DFT results

With GFN1-xTB (tight binding), we obtain for epsilon-Ti2N (space group P42/mnm) (+1.5% uniaxial strain along [100]) a strain-induced change in total energy of -81.56 meV atom⁻¹ and a σ_uniaxial (tensile > 0) of -8.405 GPa.
With DFT-PBEsol, we obtain for niobium phosphide (space group I41md) an elastic stiffness coefficient c44 of 111.2 GPa, a Poisson's ratio from the Hill-averaged bulk and shear moduli of 0.262, a longitudinal acoustic velocity (polycrystalline average) of 7.340 km/s, a polycrystalline shear wave velocity of 4.171 km/s and a ΘD (elastic) of 552.9 K. Measurements on it find a C44 of 109 GPa (tetragonal non-centrosymmetric, single crystal, 77 K, ultrasound pulse-echo).
With DFT-PBEsol, we obtain for TaWMo2N2 (space group P21/m) a density of electronic states g(E) within roughly 0.4 eV on either side of the Fermi level of 0.326 states/eV per atom.
With MACE-MPA-0 (machine-learned potential), we obtain for Ta2W2CN (space group P2/m) (uniaxial strain ∥ [100]: +1.5%, transverse dimensions constant) a strain-induced change in total energy of 4.297 meV atom⁻¹ and a σ_uniaxial (tensile > 0) of 6.987 GPa.
Calculations on Ge3C5 (space group Cm) (at 1.5 GPa) with optB88-vdW yield a calculated minimum direct band gap of 0.266 eV.
With EAM (force field), we obtain for PdFe (space group C2/m) a V/N of 13.3 Å^3/atom.
Calculations on Nb4S3Se5 (space group P3m1) (+1.5% biaxial strain in the (0001) plane) with PBE+D3(BJ) yield a V/N of 20.2 Å^3/atom.
With rev-vdW-DF2, we obtain for HgGeSb2Te5 (space group P3m1) a formation enthalpy of -0.09 eV per atom.
With HSE06@PBE, we obtain for orthorhombic perovskite potassium niobate (input structure: Amm2 (No. 38)) a calculated bandgap energy of 4.02 eV.
With DFT (LDA), we obtain for YGa2 (space group P6/mmm) (uniaxial strain ∥ [0001]: +3%, transverse dimensions constant) (remark: without LO-TO splitting) a highest optical phonon frequency at Γ of 283 cm-1.
Calculations on InGaSbCl (space group P3m1) with rev-vdW-DF2 yield a density of electronic states g(E) within roughly 0.2 eV on either side of the Fermi level of 0.281 states/eV per atom.
Calculations on wurtzite cadmium telluride with DFT-PBEsol yield an elastic stiffness coefficient c33 of 69.83 GPa, an elastic stiffness coefficient c44 of 11.69 GPa, a Poisson's ratio from the Hill-averaged bulk and shear moduli of 0.349, a longitudinal acoustic velocity (polycrystalline average) of 3.193 km/s, a polycrystalline shear wave velocity of 1.538 km/s and a ΘD (elastic) of 158.4 K. In the lab, CdTe (F-43m) shows a Poisson's ratio of 0.4. In the lab, CdTe (cubic, F-43m) shows a Debye temperature of 160 K. In the lab, CdTe (zincblende, F-43m) shows a longitudinal speed of sound of 3.4 km/s (300 K) and a transverse speed of sound of 1.7 km/s (300 K).
With DFT-PBEsol, we obtain for Sr2ZrHfO6 (space group Amm2) a formation enthalpy of -3.42 eV per atom.
With DFT-PBEsol, we obtain for ZrMoN2 (space group P-6m2) a V/N of 12.6 Å^3/atom.
Calculations on GeSi4C5 (space group I-4) with DFT-HSE06 yield a calculated bandgap energy of 2.35 eV.
Calculations on K5LiSe3 (space group P-62m) (at 2 GPa) with DFT-PBE yield a unit-cell parameter a of 8.519 Å, a lattice parameter c of 4.541 Å, a crystal density of 2.556 g/cm3, an average distance from each atom to its closest neighbor of 2.886 Å, a shortest Se nearest-neighbour distance of 2.466 Å and a d_max from Se to its first coordination shell of 2.466 Å.
Calculations on HfZrGe2O8 (space group I-4) (under biaxial strain of -2% in the (001) plane) with SevenNet-0 (machine-learned potential) yield a strain-induced change in total energy of 11.47 meV atom⁻¹ and an average in-plane normal stress (+ tensile, − compressive) of -8.716 GPa.
With BLYP, we obtain for MnFeCo (space group I4mm) (-2% uniaxial strain parallel to [110]) (remark: doubtful) a net spin moment of 0.48 μB/atom.
Calculations on MgCd2S2Se (space group P3m1) with PET-OMat-S (machine-learned potential) (remark: without LO-TO splitting) yield a highest optical phonon frequency at Γ of 344 cm-1.
With SevenNet-l3i5 (machine-learned potential), we obtain for CoFe (space group R-3m) a formation enthalpy of -0.11 eV per atom.
Calculations on CuSn4 (space group Ccce) (under biaxial strain of -2% in the (001) plane) with CHGNet 0.3.0 (machine-learned potential) yield a strain-induced change in total energy of 1.682 meV atom⁻¹ and an average in-plane normal stress (+ tensile, − compressive) of -0.624 GPa.
Calculations on Li2TaNbO6 (space group R3) (uniaxial strain ∥ [1-100]: +4.5%, transverse dimensions constant) with DFT-PBE yield a me* of 0.87 m₀.
Calculations on CdMgZn2Se4 (space group P-42m) with DFT-PBE yield a V/N of 25.9 Å^3/atom.
With DFT-PBE, we obtain for lead zirconate (space group Amm2) (under biaxial strain of +2.4% in the (001) plane) a d_max from Zr to its first coordination shell of 2.236 Å and a relative change in the (001) interplanar spacing of -2.118 %.